Q: What does HSE give for BaFe2C2 [I4/mmm] (-3% biaxial strain in the (001) plane)?
A: The computed VBM–CBM gap is 0.00 eV.

Q: What does HSEsol give for BaMgC2O6 [R-3]?
A: The computed VBM–CBM gap is 6.27 eV.

Task: estimate the EV93 result for Ba4Y3LuO10 [Cm] (-1% biaxial strain in the (010) plane).
Answer: computed VBM–CBM gap 3.29 eV

Q: What does r²SCAN give for cubic rubidium hexabromotellurate?
A: The computed VBM–CBM gap is 2.14 eV.
Experimentally, Rb2TeBr6 (Fm-3m) has an optical gap of 2.19 eV (optical).

Task: estimate the optB86b-vdW result for Al3B2P3As2 [R3m].
Answer: computed VBM–CBM gap 0.58 eV

Q: What does HSE give for AlBN2 [Pc]?
A: The computed VBM–CBM gap is 3.89 eV.

Task: estimate the HSE result for ZnIn2SnO6 [R3].
Answer: computed VBM–CBM gap 2.97 eV

Q: What does DD-r2SCANH give for ordered CdGe0.5Si0.5As2 [I-4]?
A: The computed VBM–CBM gap is 0.94 eV.

Q: What does SCAN give for YPt4Ag [F-43m]?
A: The computed VBM–CBM gap is 0.00 eV.

Q: What does HSE give for W2TiMoSe8 [Pmm2] (+2.25% shear deformation between [010] and [100])?
A: The computed VBM–CBM gap is 0.00 eV.

Task: estimate the WC result for Ti4RhCu [P4/mmm].
Answer: computed VBM–CBM gap 0.00 eV

Task: estimate the HSE result for chalcopyrite copper gallium telluride.
Answer: computed VBM–CBM gap 1.33 eV
In experiments on it, the band gap is 1.23 eV (chalcopyrite).